Computed values

Within DFT (PBE), ZrAl (Pm-3m) is found to have a density of states N(E) averaged over approximately E_F ± 0.2 eV of 1.140 states/eV per atom and a mean magnitude of the group velocity on the Fermi surface of 3.425 10⁵ m/s.
Within DFT (r2SCAN), InCuO (Cmme) (P = 6 GPa) (remark: doubtful) is found to have a density of states N(E) averaged over approximately E_F ± 0.2 eV of 0.141 states/eV per atom.
C15 CaPd2 (Fd-3m) was studied in DFT (PBEsol), where its density of states N(E) averaged over approximately E_F ± 0.2 eV equals 0.574 states/eV per atom.
TiWRu2 (P4/mmm) was studied in DFT (PBE), where its density of states N(E) averaged over approximately E_F ± 0.2 eV equals 0.743 states/eV per atom and its mean magnitude of the group velocity on the Fermi surface equals 4.324 10⁵ m/s.
ReMoS2Te2 (P3m1) was studied in DFT (LDA), where its density of states N(E) averaged over approximately E_F ± 0.2 eV equals 0.535 states/eV per atom.
La2BiAlO6 (P4/mmm) was studied in DFT (r2SCAN) (remark: doubtful), where its density of states N(E) averaged over approximately E_F ± 0.2 eV equals 0.296 states/eV per atom.
C40 vanadium disilicide (P6422) was studied in DFT (LDA), where its density of states N(E) averaged over approximately E_F ± 0.2 eV equals 0.571 states/eV per atom, its Hill-averaged shear modulus G_H equals 164.5 GPa, its aggregate Young's modulus Y (VRH) equals 384.3 GPa, its energy relative to the P6222 phase equals 0.00 meV per atom, its Voigt-Reuss-Hill Poisson ratio ν_VRH equals 0.168 and its polycrystalline P-wave velocity equals 9.209 km/s. Measurements on it find a shear modulus of 147.9 GPa (single crystal, Hill average of measured single-crystal elastic constants), a Young's modulus of 331 GPa, a Poisson's ratio of 0.158 (single crystal, Hill average of measured single-crystal elastic constants) and a longitudinal speed of sound of 8.76 km/s (by ultrasonic measurement).
Mo2CoNiSi2 (R-3m) was studied in DFT (PBEsol), where its density of states N(E) averaged over approximately E_F ± 0.2 eV equals 0.906 states/eV per atom, its spin polarization around the Fermi energy equals 18.94 % and its maximum local spin moment equals 1.002 Bohr magnetons.